Computed values

RbKCu4Cl4I2 (Pm) by optB88-vdW => average electron effective mass 0.37 mₑ
ordered Cd0.25Hg0.25Zn0.5S0.75Se0.25 (Cm) by r²SCAN => average electron effective mass 0.13 mₑ
CuLu3O6 (P-1), +3% uniaxial strain along [010] by GGA-PBEsol => average electron effective mass 1.89 mₑ
B3O15P3PbSr2 (C2), +3% uniaxial strain along [100], other dimensions held by GGA-PBEsol (remark: doubtful) => average electron effective mass 2.67 mₑ
BaMg2O8P2 (P-3), -1% biaxial strain in the (0001) plane by TASK => average electron effective mass 0.55 mₑ
MoSe2 (P-6m2), at 1 GPa by DFT-LDA => average electron effective mass 0.54 mₑ [measured: MoSe2 (1H monolayer, P63/mmc): electron mass 0.8 m_e (monolayer, temperature dependence of Shubnikov-de Haas oscillation amplitude)]
CaCl6InPbTl (R3), on the lattice of CaTlInPbBr6 by SCAN => average electron effective mass 0.78 mₑ
hexagonal close-packed Ar, at 2 GPa by HSE06+D3 => average electron effective mass 0.51 mₑ [measured: Ar (solid, Fm-3m) at ambient pressure: electron mass 0.45 m_e (from Wannier series of methyl iodide impurity, impurity absorption spectra)]
I3In2Na (Immm) by GGA-PBEsol => average electron effective mass 0.34 mₑ
Re2S2Se4W (Cm) by r2SCAN+D3(BJ) (remark: doubtful: the gap is so narrow that the bands may be inverted) => average electron effective mass 0.88 mₑ
C3H4I2O2 (P21/c) by DFT-LDA => average electron effective mass 3.25 mₑ
Mg3O8Si2Sn (C2/m), +2% biaxial strain in the (100) plane by GGA-PBEsol => average electron effective mass 2.91 mₑ
Al5As3Ga2P4 (R3m), +1.5% biaxial strain in the (10-10) plane, other dimensions held by r²SCAN (remark: doubtful) => average electron effective mass 0.35 mₑ
ordered Cd0.2Hg0.6Zn0.2Te (R3m) by SOGGA11 => average electron effective mass 0.05 mₑ
Cl6KV (F-43m), -1% uniaxial strain along [111] by r²SCAN (remark: doubtful) => average electron effective mass 1.88 mₑ
Pb7Se6Te (C2/m) by DFT-LDA (remark: doubtful: the gap is so narrow that the bands may be inverted) => average electron effective mass 0.11 mₑ
C16H8N2 (P-1), at 3 GPa by HSE06+D3 => average electron effective mass 1.51 mₑ
ordered K0.5Rb0.5CdRhCl6 (C2) by r²SCAN (remark: doubtful) => average electron effective mass 5.41 mₑ
Cl2GaI2Y (P-1) by r²SCAN (remark: doubtful) => average electron effective mass 1.37 mₑ
ordered In0.6Al0.4P0.8As0.2 (Imm2) by GGA-PBEsol => average electron effective mass 0.11 mₑ
AsBeCaH (P3m1), on the lattice of CaBePH by r²SCAN => average electron effective mass 0.54 mₑ
AsBCaO5 (P3121), on the lattice of CaBPO5 by LAK => average electron effective mass 0.56 mₑ
Sn3S2Se4 (P3m1) by GLLB-SC => average electron effective mass 0.38 mₑ
Mg2Cd4Se4TeS (Cm), on the lattice of Mg2Zn4Se4TeS by HSE (remark: doubtful: a control may not isolate what it is meant to, or may not be quite as described) => average electron effective mass 0.16 mₑ